DFT (PBEsol) predicts that GaN₂Y (R3̄m) (at the lattice parameters of YInN₂) (remark: doubtful) has a mean electronic dielectric constant ε∞ of 10.29 and a polarization-averaged long-wavelength refractive index of 3.208.

r2SCAN meta-GGA predicts that HfN₃VZr (P3m1) (biaxial ε∥ = -2.4%, (0001) plane) (remark: doubtful) has a strain along the (0001) plane normal of 2.180 %.

DFT (PBE) predicts that ordered Cd₀.₅Zn₀.₅Se₀.₅Te₀.₅ (Pm) (biaxial ε∥ = -1%, (001) plane) has a longest Se–neighbour distance in the first coordination sphere of 2.684 Å and a strain along the (001) plane normal of 0.895 %.

DFT (PBE) gives N₃Nb₅V (Cm) (+1.5% biaxial strain parallel to (001), zero out-of-plane strain) a mean nearest-neighbour distance of 2.125 Å, a shortest bond length from Nb to its first coordination sphere of 2.148 Å and a longest Nb–neighbour distance in the first coordination sphere of 2.229 Å.

DFT (PBE) gives CdCuS₂ (R3m) (at the lattice parameters of CdMnS₂) a density of electronic states g(E) within roughly 0.2 eV on either side of the Fermi level of 0.727 states/eV per atom and an average Fermi velocity of 3.048 10⁵ m/s.

Experiment gives unstrained Co3S4 (Fd-3m) a volume of 14.91 Å³/atom (diffraction). PET-MAD-S 1.6 (machine-learned potential) gives tricobalt tetrasulfide (Fd3̄m) (biaxial ε∥ = -0.75%, (110) plane) an atomic volume of 14 A^3/atom.

WC gives NiAgPt2 (R-3m) (on the lattice of NiAgCu2) (remark: doubtful) a density of electronic states g(E) within roughly 0.2 eV on either side of the Fermi level of 1.013 states/eV per atom.

Experiment gives Mo (Im-3m) a volume of 15.57 Å³/atom (diffraction). r2SCAN meta-GGA predicts that bcc molybdenum has an atomic volume of 16 A^3/atom.

HSE06@PBE gives Ca₂O₆PbZr (Fm3̄m) a calculated electronic band gap of 4.6 eV.

PET-OMat-S (machine-learned potential) predicts that Na5Cl4Br (R-3m) (-1.5% biaxial strain in the (0001) plane) has an elastic strain energy of 1.409 meV/atom and an average of the two in-plane principal stresses (tension taken as positive) of -0.648 GPa.

In experiments on Ag (Fm-3m), the bulk modulus is 104 GPa (single crystal, 300 K, ultrasonic pulse-echo). DFT (PBEsol) gives Ag (Fm-3m) (remark: doubtful) a compression modulus of 120 GPa.

In the lab, unstrained TiN (Fm-3m) shows a Young's modulus of 350 GPa. In the lab, unstrained TiN (cubic, Fm-3m) shows a shear modulus of 192 GPa, a C11 of 625 GPa and a C12 of 165 GPa. DFT (PBEsol) predicts that TiN (Fm-3m) (on the lattice of HfN) has a density of electronic states g(E) within roughly 0.2 eV on either side of the Fermi level of 0.541 states/eV per atom, an average Fermi velocity of 5.833 10⁵ m/s, a G_VRH of 103.6 GPa, an E_Hill of 237.1 GPa, an elastic stiffness coefficient c11 of 204.3 GPa and an elastic stiffness coefficient c12 of 64.48 GPa.

Measurements on unstrained CoF2 (rutile, P42/mnm) find an ordered moment of 2.57 μB (powder, for Co, neutron diffraction). PBEsol+U predicts that rutile-type cobalt fluoride (-3.6% biaxial strain parallel to (001), zero out-of-plane strain) has a largest single-site spin moment (m_max) of 2.724 μB, an elastic strain energy of 24.16 meV/atom and an average of the two in-plane principal stresses (tension taken as positive) of -10.08 GPa.

MACE-MPA-0 (machine-learned potential) predicts that CoCu₆Pt (P6̄m2) (biaxial ε∥ = +0.75%, (0001) plane) has an atomic volume of 13 A^3/atom.

DFT (PBEsol) gives a 2D form of NaS₄Ta₂ a calculated electronic band gap of 0.0 eV.

PBE0@PBE gives ordered Ge₁.₅Si₁.₅N₄ (Imm2) a calculated direct band gap of 4.074 eV.

PET-OMat-S (machine-learned potential) gives AlLi₂PTe (P4/mmm) an atomic volume of 20 A^3/atom.

revPBE gives ordered FeSe₀.₅Te₀.₅ (P4/nmm) a density of electronic states g(E) within roughly 0.2 eV on either side of the Fermi level of 0.727 states/eV per atom, a degree of spin polarisation around EF of 22.26 % and a largest single-site spin moment (m_max) of 2.053 μB.

optB88-vdW predicts that ordered InSe₀.₅S₀.₅ (R3m) has a minimum optical phonon frequency ω_min at the Γ point (imaginary modes negative) of 40.51 1/cm.

When MoS2 (phase not stated) is measured, the Young's modulus is 270 GPa (2D material). GFN1-xTB (tight binding) gives 3R-MoS2 (R3m) (remark: doubtful: it relaxed to a cell whose proportions differ from the given one's by over 8%) a G_VRH of 26.11 GPa, an E_Hill of 67.25 GPa, an elastic stiffness coefficient c11 of 151.0 GPa, an elastic stiffness coefficient c12 of 44.15 GPa and an elastic stiffness coefficient c13 of 12.33 GPa.

MACE-MPA-0 (machine-learned potential) gives LaLu₂O₆Y (R32) a minimum optical phonon frequency ω_min at the Γ point (imaginary modes negative) of -171.4 1/cm.

Experiment gives Si0.8Ge0.2 (alloy, amorphous) an optical gap of 1.62 eV (film, hydrogenated (a-Si1-xGex:H), glow discharge). DFT (PBEsol) predicts that GeSi4 (R3m) (+3% uniaxial strain along [0001], other dimensions held) has a calculated electronic band gap of 0.3 eV.

PBE+U predicts that MnO₄Sr₂ (I4/mmm) (biaxial ε∥ = +1.6%, (001) plane) has a net spin moment of 0.0 μB/atom.

DFT (PBE) predicts that AgB₂C₂Li (Imm2) (remark: doubtful) has a density of electronic states g(E) within roughly 0.4 eV on either side of the Fermi level of 0.065 states/eV per atom.